Calculated properties

Compound, Space group, Case, Theory, Remark, Calculated energy gap [eV], lab value
BaCd2O3, "P-3m1, #164", -, r²SCAN, -, 1.3, -
Mg3Pd6Ag2Au, "C2/m, #12", "(001) biaxial strain, ε = -0.8%", optB88-vdW, -, 0.0, -
Ag2SiTe3, "P2_1/c, #14", -, HSEsol+SOC, -, 0.8, -
WMo2, "Cmme, #67", at the lattice parameters of NbMo2, HSE, -, 0.0, -
BaCa4Cd, P4/mmm, +1.5% biaxial strain in the (001) plane, HSEsol, -, 0.0, -
NbVRh4Sn2, "Cmmm, #65", -, HSE, not the ground state, 0.0, -
Ga2STe2, "Imm2, #44", -, HSE, -, 2.4, -
CuAsS, "P-3m1, #164", -, r2SCAN+SOC, -, 0.0, -
TiPt4Al, "Cmmm, #65", at the lattice parameters of TiCu4Al, HSE, -, 0.0, -
rock-salt LaO, -, +3% biaxial (001) strain at constant perpendicular cell length, HISS+SOC, -, 0.0, "unstrained LaO (NaCl type, Fm-3m): band gap 0 eV (metallic, no gap)"
Mn2AlB2 MAB phase, -, "(001) biaxial strain, ε = +3%", HSEsol, -, 0.0, "unstrained Mn2AlB2 (Cmmm): band gap 0 eV (metallic, no gap)"
Mg3BN3, "P6_3/mmc, #194", "(0001) biaxial strain, ε = -0.75%", r2SCANh, -, 2.6, -
Hf2S, "P6_3/mmc, #194", uniaxially strained by +1.2% along [11-20], HSE, -, 0.0, -
SrNi2F6, P-31m, -, DFT-LDA, -, 1.1, -
InGaPSb, P3m1, -2% biaxial strain in the (0001) plane, MGGAC, -, 0.0, -
Na2Ga2SeTe3, "C2, #5", -, DD-RSH-CAM, -, 2.8, -
Ag2ZrCl6, R-3, "+2% biaxial strain in the (0001) plane, other dimensions held", HSE06+D3(BJ), -, 4.1, -
NbSi3C4, "R3m, #160", -, HSE, -, 0.0, -
Y2ScInN4, "Pmm2, #25", -, r²SCAN, -, 1.2, -
PbB2HfO6, "R-3, #148", -, HSE, -, 5.6, -
WRu2Ir, "Ama2, #40", -, GGA-PBEsol, -, 0.0, -
tetragonal KN3, "I4/mcm, #140", -, HSE, -, 5.5, -
Nb2MoRu4Ir, "P4/mmm, #123", -, HSE, -, 0.0, -
K2HfTeO6, Fm-3m, +2.4% uniaxial strain along [001], HSE, -, 4.1, -
Ca2AlTaO6, "Fm-3m, #225", at the lattice parameters of Sr2AlTaO6, r²SCAN, -, 4.0, -
GaAl2Sb3, Cmc21, -, HSE, -, 1.2, -
PtLi2In, "P4/mmm, #123", -, GGA-PBEsol, -, 0.0, -
Sr2SbSnP, "P2_1/m, #11", -, HSE, -, 0.8, -
WC-type ZrS, -, "(10-10) biaxial strain, ε = +2%", DFT-LDA, -, 0.0, "unstrained ZrS (NaCl type, Fm-3m): band gap 0 eV (a metal, no gap)"
Cs2SeI4, "I4/mmm, #139", "(001) biaxial strain, ε = +2.4%", DD-RSH-CAM, -, 3.7, -
CrSbF6, "R-3, #148", applied [1-100]–[0001] shear of +3%, HSE, "doubtful: the k-points may have missed a band edge, or a crossing of bands", 4.3, -
Sr2CaGaN3, "P4/mmm, #123", applied [110]–[001] shear of +5.4%, r2SCAN+D4, doubtful: the gap is so narrow that the bands may be crossed or inverted, 0.0, -